## hexagonal HfWN<sub>2</sub> [No. 187], (11-20) facet, thickness t = 5.9 Å
r2SCAN results
E<sub>vac</sub> − E<sub>F</sub>: 4.25 eV

## 2H-TaS<sub>2</sub> [No. 194], two-dimensional crystal, 3 layers thick
r²SCAN+D3(BJ)-ATM results
E<sub>vac</sub> − E<sub>F</sub>: 6.09 eV
expt.: TaS2 (P63/mmc): work function 5.6 eV

## β-LiPb [No. 221], (110) facet, thickness t = 7.6 Å
r2SCAN results
E<sub>vac</sub> − E<sub>F</sub>: 3.99 eV

## NiFe, (001) film, about 8 Å thick ({311} on the underlying cubic axes)
r2SCAN results
E<sub>vac</sub> − E<sub>F</sub>: 4.11 eV

## CaF2-type CoSi<sub>2</sub>, (111) facet, thickness t = 9.2 Å
LDA results
E<sub>vac</sub> − E<sub>F</sub>: 5.33 eV
expt.: CoSi2 (Fm-3m): work function 4.4 eV

## TaWMo [Amm2], (010) surface, 9.0 Å film
vdW-DF-cx results
E<sub>vac</sub> − E<sub>F</sub>: 4.80 eV

## orthorhombic WSnO<sub>4</sub> [No. 65], (100) facet, thickness t = 6.8 Å
RPBE results
E<sub>vac</sub> − E<sub>F</sub>: 4.79 eV

## orthorhombic IrMoO<sub>5</sub> [No. 38], (010) facet, thickness t = 5.9 Å
PBE results
E<sub>vac</sub> − E<sub>F</sub>: 5.55 eV

## C38-type MnAlGe, (100) facet, thickness t = 3.8 Å
PBEsol results
E<sub>vac</sub> − E<sub>F</sub>: 4.54 eV

## WC-type NbN [No. 187], (11-20) facet, thickness t = 14.8 Å
PBE results
E<sub>vac</sub> − E<sub>F</sub>: 4.09 eV
expt.: NbN (phase not stated): work function 3.92 eV

## Ge2Sb4SeTe7 [Cm], sheet, 2 layers
r²SCAN+rVV10 results
remark: doubtful
E<sub>vac</sub> − E<sub>F</sub>: 5.15 eV

## orthorhombic ordered RuP<sub>0.5</sub>As<sub>0.5</sub> [No. 31], (100) facet, thickness t = 6.4 Å
PBE results
E<sub>vac</sub> − E<sub>F</sub>: 4.83 eV

## NiAs-type PtPb, (11-20) facet, thickness t = 8.6 Å
PBEsol results
E<sub>vac</sub> − E<sub>F</sub>: 4.37 eV

## tetragonal RhPb<sub>2</sub> [No. 140], (101) facet, thickness t = 8.8 Å
PBEsol results
E<sub>vac</sub> − E<sub>F</sub>: 4.09 eV

## hexagonal In<sub>2</sub>Bi [No. 187], (11-20) facet, thickness t = 13.6 Å
PBEsol results
E<sub>vac</sub> − E<sub>F</sub>: 3.93 eV

## hexagonal ordered Ta<sub>0.5</sub>Nb<sub>0.5</sub>N [No. 187], (11-20) facet, thickness t = 4.4 Å
r2SCAN results
E<sub>vac</sub> − E<sub>F</sub>: 4.08 eV

## bcc Fe [No. 229], (110) facet, thickness t = 9.8 Å
PBEsol results
E<sub>vac</sub> − E<sub>F</sub>: 5.00 eV
expt.: work function 5 eV (single crystal, (110) face, clean surface)

## HfNiSi, film, in (110) orientation,, ≈10-Å-thick layer with the outermost Hf substituted by V, indices in the ordered crystal's lattice basis
PBE results
E<sub>vac</sub> − E<sub>F</sub>: 4.64 eV

## orthorhombic ordered W<sub>0.75</sub>Mo<sub>0.25</sub>Si<sub>2</sub> [No. 65], (010) facet, thickness t = 7.9 Å
LDA results
E<sub>vac</sub> − E<sub>F</sub>: 4.64 eV

## fcc Ca [No. 225], (110) facet, thickness t = 9.6 Å
PBE results
E<sub>vac</sub> − E<sub>F</sub>: 2.83 eV
expt.: Ca (Fm-3m): work function 2.9 eV (approximate)

## monoclinic HfVSe<sub>4</sub> [No. 12], two-dimensional crystal, 2 layers thick
rSCAN results
E<sub>vac</sub> − E<sub>F</sub>: 5.78 eV

## MoNi3 [Pmmn], (100) surface, 8.5 Å film
PBE results
E<sub>vac</sub> − E<sub>F</sub>: 4.98 eV

## tetragonal Hf<sub>2</sub>CN [No. 123], (110) facet, thickness t = 9.1 Å
PBEsol results
E<sub>vac</sub> − E<sub>F</sub>: 3.05 eV

## trigonal W<sub>2</sub>Mo [No. 164], (10-10) facet, thickness t = 11.6 Å
PBEsol results
E<sub>vac</sub> − E<sub>F</sub>: 4.39 eV